{"compound": "SrCaLaTaO6", "space_group": "Cm, no. 8", "method": "r2SCAN", "average volume per atom [Å³ per atom]": 14.7}
{"compound": "ScZrRuPt", "space_group": "F-43m, no. 216", "method": "BLYP", "average volume per atom [Å³ per atom]": 18.5}
{"compound": "YAlGe", "space_group": "P-6m2, no. 187", "method": "PBEsol", "average volume per atom [Å³ per atom]": 20.1, "experiment": "YAlGe (Cmcm): volume = 20.31 Å³/atom (diffraction)"}
{"compound": "Li5HF4", "space_group": "R-3m, no. 166", "system": "+2% biaxial strain in the (0001) plane", "method": "PET-MAD-S 1.6 (machine-learned potential)", "average volume per atom [Å³ per atom]": 8.3}
{"compound": "W2ZrMoS8", "space_group": "P3m1, no. 156", "method": "GFN1-xTB (tight binding)", "remark": "doubtful: it relaxed to a cell whose proportions differ from the given one's by over 8%", "average volume per atom [Å³ per atom]": 18.2}
{"compound": "ordered Zr0.5Ti0.5GeSb", "space_group": "P4mm, no. 99", "method": "optB86b-vdW", "average volume per atom [Å³ per atom]": 20.1}
{"compound": "SrCaTiPtO6", "space_group": "I-4, no. 82", "method": "PBEsol", "average volume per atom [Å³ per atom]": 11.6}
{"compound": "wurtzite zinc(II) sulfide", "space_group": "P63mc, no. 186", "method": "LDA", "average volume per atom [Å³ per atom]": 18.7, "experiment": "volume = 19.81 Å³/atom (diffraction)"}
{"compound": "YTi2N3", "space_group": "I4/mmm, no. 139", "system": "at 4.5 GPa", "method": "PBEsol", "average volume per atom [Å³ per atom]": 10.8}
{"compound": "CdTi", "space_group": "P-6m2, no. 187", "method": "MACE-MPA-0 (machine-learned potential)", "average volume per atom [Å³ per atom]": 19.5, "experiment": "CdTi (P4/nmm): volume = 18.88 Å³/atom (diffraction)"}
{"compound": "BaSrAuBi", "space_group": "F-43m, no. 216", "method": "r2SCANh", "average volume per atom [Å³ per atom]": 34.1}
{"compound": "VPd", "space_group": "P2/m, no. 10", "method": "r2SCAN+rVV10", "average volume per atom [Å³ per atom]": 13.7}
{"compound": "Pd5Pt", "space_group": "P4/mmm, no. 123", "method": "EAM (force field)", "average volume per atom [Å³ per atom]": 14.7}
{"compound": "MgCd5S2Te4", "space_group": "P3m1", "method": "PET-OMAD-S (machine-learned potential)", "average volume per atom [Å³ per atom]": 30.6}
{"compound": "D022 vanadium trialuminide", "method": "HSE06", "average volume per atom [Å³ per atom]": 14.4}
{"compound": "SrGa2S2Se2", "space_group": "Cccm, no. 66", "method": "PET-OMat-S (machine-learned potential)", "average volume per atom [Å³ per atom]": 26.3}